formula, system, functional, remark, resistivity from phonons at 300 K (in the basal plane) [μΩ cm], resistivity from phonons at 300 K (along c) [μΩ cm], electron-phonon coupling constant λ, electrons' mean free path at 300 K [nm], experimental value
AlB2-type YB2, under biaxial strain of -1.2% in the (0001) plane, GGA-PBEsol, -, 11.55, 14.70, 0.389, 10.06, "unstrained YB2 (P6/mmm): resistivity 39 μΩ cm (single crystal, in the basal plane, 293 K), resistivity 39 μΩ cm (300 K)"
D022 NbAl3, -, GGA-PBEsol, doubtful, 22.31, 19.34, 0.066, 43.74, -